ScTiN in R-3m | DFT-r2SCAN (remark: the magnetic order is undecided) | net magnetization 0.1 Bohr magnetons per atom
Rb3BiS3 in P2_13 | the study of doping limits (r2SCAN, against HSE06's band edges) | depth of the n-type pinning level below the bottom of the conduction band 0.47 eV
ScCuSb in R3m, (10-14) surface | DFT-r2SCAN | specific surface energy 1.2 J/m^2
K2CuNiO4 in Pmn2_1 | r2SCAN+U | net magnetization 0.0 Bohr magnetons per atom
KGa2Mo6N9 in P-6 | r2SCAN, harmonic | r2SCAN-calculated lowest optical vibrational frequency at Γ (minus sign for imaginary modes) 116 1/cm | maximum Γ-point phonon frequency ω_max (r²SCAN, no non-analytic term correction) 780 1/cm | lowest phonon frequency at cell-doubling wave vectors from r2SCAN (negative values denote imaginary modes) 41 1/cm | max. imag. phonon freq. (r2SCAN, listed as negative, 0 if none) 0 1/cm | highest frequency in the r²SCAN phonon dispersion 780 1/cm | r²SCAN mean phonon frequency 397 1/cm
Mo20FeSi42 in P2, pH: 7 | a Pourbaix diagram (r2SCAN, with tabulated energies of ions and oxides) | Pourbaix decomposition energy at pH 7 and 0 V 2.51 eV per atom | fraction of atoms, not counting oxygen and hydrogen, that pass into solution or the gas phase at pH 7 and a potential of 0 V 68 % | volume ratio of oxygen-containing solid products to the parent phase at pH 7 and 0 V 0.8
CuMo2SbO8 in C2/c | DFT-r2SCAN | crystallographic density Dx 5.73 g/cm3 | signed distance to the hull of all other phases (positive above) 4 meV per atom | atomization energy per atom 5.13 eV per atom
Li2MgSnS4 in Pc | DFT-HSE06 | calculated VBM–CBM gap 3.7 eV
Ba4Pd2HfO8 in Cmmm | DFT-HSE06 | average volume per atom 17 A^3/atom
LiCoNi in P-3m1 | DFT-r2SCAN | K0 94 GPa
Pt4Cu5 in I4/mmm | DFT-r2SCAN | E_f -0.1 eV per atom
α-silver antimony disulfide in C2/c | r2SCAN+rVV10 | K0 32 GPa